At the DFT (PBEsol) level, ZnMg₃S₄ (C2/m) (-1.2% biaxial strain in the (010) plane) shows a theoretical electronic band gap of 1.70 eV.

At the DFT (PBEsol) level, rhombohedral perovskite NbKO₃ shows an enthalpy of formation of -2.62 eV/atom. Experiment gives NbKO3 (orthorhombic perovskite, Amm2) a formation enthalpy of -1336 kJ/mol (powder, 298 K, oxide melt solution calorimetry with thermochemical cycle).

According to DFT (PBE), Mg6Zn2CN (P4/mmm) has a softest optical mode frequency at q = 0 (negative if unstable) of 93.40 cm⁻¹.

At the PET-MAD-S 1.6 (machine-learned potential) level, Zn₅Pt₅Li₂ (Cmm2) (-1.5% biaxial strain in the (001) plane) shows an energy difference ΔE with respect to the unstrained lattice of 4.766 meV/atom and a ⟨σ∥⟩ (tension positive) of -3.111 GPa.

According to DFT (PBEsol), ZrAl₂CaO₆ (R32) (at 1.5 GPa) has a mh* (harmonic average over directions) of 0.965 m0.

At the DFT (LDA) level, ZrSrN₂ (R3̄m) (-1.6% biaxial strain in the (0001) plane) shows an energy difference ΔE with respect to the unstrained lattice of 9.538 meV/atom and a ⟨σ∥⟩ (tension positive) of -6.666 GPa.

According to TPSS, HfFe6Ge6 (P6/mmm) has a net spin moment of 0.90 μ_B/atom.

According to r2SCAN+rVV10, W₂Se₃S (Cm) (+2.4% biaxial strain in the (001) plane) has an energy difference ΔE with respect to the unstrained lattice of 17.32 meV/atom and a ⟨σ∥⟩ (tension positive) of 5.606 GPa.